Simulation summary

When SrSnS2 (Cm) is calculated with DFT-HSE06, the lattice constant a is 5.998 Å, the lattice constant b is 5.948 Å, the lattice constant c is 6.007 Å, the density is 4.192 g/cm³, the mean distance to the nearest neighbour is 2.719 Å and the mean distance from S to its 6 nearest neighbours is 3.003 Å. When zinc substituting for arsenic (Zn_As) in BaRh2SnAs (I4mm) (1 in 5) is calculated with DFT-r2SCAN, the lattice constant a is 4.234 Å, the lattice constant c is 12.90 Å, the mean distance from the doped site to its 4 nearest neighbours is 2.515 Å and the change in volume per atom is -1.321 %. We ran DFT-PBEsol on a film, in (001) orientation, of Sc2ZrN3 (about 10 Å thick ({110} on the underlying cubic axes)) and found that its lattice constant a is 3.179 Å, its lattice constant b is 4.488 Å, its mean distance to the nearest neighbour is 2.148 Å and its height between the outermost atoms is 7.740 Å. We ran DFT-r2SCAN on Re substituting for W in VWRhPt (Pmmm) (1 in 8) and found that its lattice constant a is 3.793 Å, its lattice constant b is 3.839 Å, its lattice constant c is 3.916 Å, its mean distance from the doped site to its 12 nearest neighbours is 2.707 Å and its change in volume per atom is -0.258 %. We ran DFT-r2SCAN on manganese substituting for tungsten (Mn_W) (site 1 of 2) in W3Mo3Al2 (Pmm2) (1 in 12) and found that its lattice constant a is 4.918 Å, its lattice constant b is 4.983 Å, its lattice constant c is 4.928 Å, its mean distance from the doped site to its 14 nearest neighbours is 2.855 Å and its change in volume per atom is -1.002 %. When a film, in (001) orientation, of Fe2PdNi6 (about 7 Å thick (on the ordered crystal's own axes)) is calculated with DFT-PBEsol, the lattice constant a is 3.535 Å, the lattice constant b is 7.920 Å, the mean distance to the nearest neighbour is 2.395 Å and the height between the outermost atoms is 6.130 Å. When sulfur substituting for iodine (S_I) in ThPbI6 (P-31c) (1 in 24) is calculated with DFT-r2SCAN, the lattice constant a is 7.695 Å, the lattice constant c is 14.20 Å, the mean distance from the doped site to its 2 nearest neighbours is 2.615 Å and the change in volume per atom is -2.059 %. When tantalum substituting for tungsten (Ta_W) in WAs2 (C2/m) (25% Ta) is calculated with DFT-r2SCAN, the lattice constant a is 9.156 Å, the lattice constant b is 3.380 Å, the lattice constant c is 7.694 Å, the mean distance from the doped site to its 11 nearest neighbours is 2.831 Å and the change in volume per atom is 1.670 %. We ran DFT-r2SCAN on nickel substituting for copper (Ni_Cu) in stannite-type Cu2ZnGeS4 (1 in 10) and found that its lattice constant a is 5.270 Å, its lattice constant c is 10.64 Å and its change in volume per atom is -0.230 %. When BaSn2O3 (C2) is calculated with DFT-PBEsol, the lattice constant a is 10.63 Å, the lattice constant b is 5.803 Å and the lattice constant c is 8.078 Å. When rubidium substituting for barium (Rb_Ba) in BaMgAg2In2 (C2/m) (1 in 4) is calculated with DFT-r2SCAN, the lattice constant a is 8.254 Å, the lattice constant b is 4.772 Å, the lattice constant c is 8.207 Å, the mean distance from the doped site to its 14 nearest neighbours is 3.896 Å and the change in volume per atom is 1.123 %. When PtCu2Al (C2/m) is calculated with DFT-r2SCAN, the lattice constant a is 9.075 Å, the lattice constant b is 2.781 Å, the lattice constant c is 4.319 Å, the density is 11.07 g/cm³, the mean distance to the nearest neighbour is 2.560 Å and the β of the conventional cell is 106.1 °. We ran DFT-HSE06 on selenium substituting for bromine (Se_Br) in NaCaClBr2 (Cmcm) (1 in 12) and found that its lattice constant a is 4.185 Å, its lattice constant b is 13.66 Å, its lattice constant c is 10.03 Å, its mean distance from the doped site to its 2 nearest neighbours is 2.957 Å and its change in volume per atom is 0.627 %. When aluminum substituting for indium (Al_In) (site 5 of 5) in In5Ga3TeSe7 (P3m1) (1 in 15) is calculated with r2SCAN+D3(BJ), the lattice constant a is 3.941 Å, the lattice constant c is 33.54 Å, the mean distance from the doped site to its 4 nearest neighbours is 2.490 Å and the change in volume per atom is -0.718 %. We ran DFT-r2SCAN on Al substituting for Mg (next to 3 Se and 1 Te) in Mg2Cd4Se5Te (P3m1) (1 in 8) and found that its lattice constant a is 4.357 Å, its lattice constant c is 21.24 Å, its mean distance from the doped site to its 4 nearest neighbours is 2.539 Å and its change in volume per atom is 0.104 %. When chromium substituting for nickel (Cr_Ni) (site 1 of 3) in Mg3Ni5O8 (R-3m) (1 in 10) is calculated with DFT-r2SCAN (remark: not the ground state), the lattice constant a is 5.939 Å, the lattice constant c is 14.46 Å, the mean distance from the doped site to its 6 nearest neighbours is 2.019 Å and the change in volume per atom is 0.328 %. When SmScSi (I4/mmm) is calculated with DFT-PBEsol, the lattice constant a is 4.243 Å, the lattice constant c is 15.68 Å, the density is 5.256 g/cm³, the mean distance to the nearest neighbour is 2.938 Å and the shortest distance between two atoms is 2.843 Å. In the lab, it shows a = 4.255, c = 15.56 Å (diffraction). We ran DFT-r2SCAN on Pb substituting for In (next to 4 Ca, 2 Ga and 6 In) in Ca2In5Ga (I4/mmm) (1 in 20) and found that its lattice constant a is 6.521 Å, its lattice constant c is 9.406 Å, its mean distance from the doped site to its 12 nearest neighbours is 3.316 Å and its change in volume per atom is 0.807 %. When VNbO4 (Pmma) is calculated with DFT-r2SCAN, the lattice constant a is 3.932 Å, the lattice constant b is 6.212 Å, the lattice constant c is 8.788 Å, the density is 3.215 g/cm³, the mean distance to the nearest neighbour is 1.852 Å and the shortest distance between two atoms is 1.805 Å. We ran DFT-HSE06 on Cd6SSe2Te3 (Pmm2) and found that its lattice constant a is 4.470 Å, its lattice constant b is 13.41 Å and its lattice constant c is 6.286 Å. When lanthanum substituting for barium (La_Ba) in BaCO3 (Ama2) (1 in 6) is calculated with DFT-PBEsol, the lattice constant a is 8.967 Å, the lattice constant b is 7.076 Å, the lattice constant c is 4.848 Å, the mean distance from the doped site to its 6 nearest neighbours is 2.464 Å and the change in volume per atom is -3.631 %. When As4Se3 (R-3m) is calculated with r2SCAN+D3(BJ), the lattice constant a is 3.749 Å and the lattice constant c is 39.39 Å. When Fr3HCl2 (P-3m1) is calculated with DFT-r2SCAN, the lattice constant a is 4.906 Å and the lattice constant c is 12.14 Å. When ruthenium substituting for copper (Ru_Cu) in Cu3Sn (P6_3/mmc) (1 in 18) is calculated with DFT-r2SCAN, the lattice constant a is 5.516 Å, the lattice constant c is 4.284 Å, the mean distance from the doped site to its 12 nearest neighbours is 2.721 Å and the change in volume per atom is 0.579 %.